When VSi2 (P6422) is measured, a = 4.6, c = 6.4 Å (hexagonal). At the r²SCAN level, C40 vanadium disilicide shows a unit-cell edge length a of 4.534 Å and a unit cell dimension c of 6.322 Å.

According to GGA-PBE, Pb3Se2Te (I4/mmm, no. 139) (remark: doubtful: it includes the strain energy of another functional's geometry) has a formation energy of -0.5 eV per atom.

According to GGA-PBEsol, a PdNiGe2(1 0 0) slab (Pmn2_1, no. 31) (slab thickness = 7.0 Å) has an electron work function of 4.6 eV.

At the PET-OMAD-S (machine-learned potential) level, an ordered Sn0.5Ge0.25Si0.25(11-20) slab (P3m1, no. 156) (d_slab = 8.4 Å, hydrogen termination) shows an excess energy per unit surface area vs. the bulk and free H2 molecules of 0.163 J/m².

As measured, NaNO2 (Imm2) has a volume of 13.83 Å³/atom (diffraction). According to GGA-PBEsol, NaNO2 (sodium nitrite) (Imm2, no. 44) has a volume of 13 A^3/atom.

At the HSE06@PBE level, a nanosheet of Sb2S3 (antimony trisulfide) (C2/m, no. 12) (1 ML) shows an electron affinity χ of 4.6 eV.

In the lab, bulk SnSe (orthorhombic layered Pmcn, Pnma) shows a smallest direct gap of 1.05 eV (300 K, polarised white-light reflection/transmission). According to HSE, a rock-salt tin selenide(0 0 1) slab (slab thickness = 9.1 Å) has a computed minimum direct energy gap of 0.687 eV.

At the AM05 level, Br substituting for Se in Mg2Zn2S3Se (P3m1) (under +1.6% of biaxial strain in the (0001) plane (on the ordered crystal's own axes), 1 in 4) shows a computed occupied-unoccupied gap of 0.000 eV.

At the PW91 level, a nanosheet of ZrSe2 (zirconium diselenide) shows an ionisation energy of 5.6 eV.

At the GGA-PBE level, a MoCo2B4(0 0 1) slab (Immm, no. 71) (slab thickness = 12.4 Å) shows a near-Fermi-level density of states (DOS, window half-width ≈ 0.2 eV) of 0.416 states/eV per atom.

According to rSCAN, a nanosheet of BaBi2O4 has an ionisation energy of 5.1 eV.

At the r²SCAN level, a (0 1 0)-oriented surface of ZrO2 (zirconia) (Pnma, no. 62) (slab thickness = 4.0 Å) shows an ionisation energy of 7.7 eV.

According to DFT-LDA, Rb2ZnNiCl6 (P-3m1, no. 164) (remark: doubtful) has a directionally averaged hole effective mass (harmonic mean) of 2.106 mₑ.

At the GGA-PBEsol level, BaSrSbVO6 (F-43m) shows a formation energy of -2.4 eV per atom.

At the GGA-PBEsol level, a Sr2ZrTiO6(1 0 0) slab (I4/m, no. 87) (slab thickness = 8.4 Å) shows an electron affinity χ of 3.1 eV.

According to GGA-PBEsol, a cubic sodium thiophosphate(0 0 1) slab (slab thickness = 13.8 Å) has an electron affinity χ of 3.3 eV.

According to RPBE, WMoIn2As2 (C2/m, no. 12) has a near-Fermi-level density of states (DOS, window half-width ≈ 0.2 eV) of 0.698 states/eV per atom.

At the r²SCAN level, the (010) surface of WGeSi (Cm) (4.6 Å film) shows an electron work function of 4.6 eV.

At the r²SCAN level, an ordered InP0.4As0.6(11-20) slab (R3m, no. 160) (slab thickness = 8.5 Å) shows an electron affinity χ of 3.9 eV.

At the GGA-PBE level, a NiCuSe2S2(1 1 0) slab (P2/m, no. 10) (slab thickness = 5.8 Å) shows an electron work function of 5.1 eV.

According to PBE+D3, a neutral Ge vacancy defect (site 2 of 2) in GeSi2N4 (Pm, no. 6) (supercell size: 28 atoms, reference: pure elements) (remark: doubtful: it includes the strain energy of another functional's geometry) has a defect formation enthalpy ΔHf of 8.9 eV.

At the GGA-PBE level, a CSi4(0 1 0) slab (C2/m, no. 12) (slab thickness = 5.2 Å) shows a near-Fermi-level density of states (DOS, window half-width ≈ 0.2 eV) of 0.285 states/eV per atom.

At the r²SCAN level, a Hf2TiC3(10-10) slab (P-3m1, no. 164) (slab thickness = 11.2 Å) shows an electron work function of 3.6 eV.

According to GGA-PBE, an ordered AlAs0.5Sb0.5(11-20) slab (R3m, no. 160) (slab thickness = 8.5 Å) has a computed minimum direct energy gap of 1.324 eV.